ZrNi2Si2 (I4/mmm): theory against experiment

Lattice constant a: calculated: r2SCAN 3.751 Å; PBEsol 3.732 Å | lab: 3.75 Å (diffraction)
Volume: calculated: mBEEF 13.35 Å³/atom; HSE12s 13.42 Å³/atom; LDA 13.1 Å³/atom; AM05 13.37 Å³/atom; PET-OMAD-S (machine-learned potential) 13.42 Å³/atom; OFR2 13.45 Å³/atom; PBEsol 13.42 Å³/atom; r2SCAN 13.56 Å³/atom; r2SCAN+SOC 13.57 Å³/atom; HSE06 13.5 Å³/atom; optPBE-vdW 13.98 Å³/atom; PBE 13.84 Å³/atom; BLYP 14.45 Å³/atom; HSE12 13.43 Å³/atom | lab: 13.61 Å³/atom (diffraction)
Lattice constant c: calculated: PBEsol 9.635 Å; r2SCAN 9.642 Å | lab: 9.68 Å (diffraction)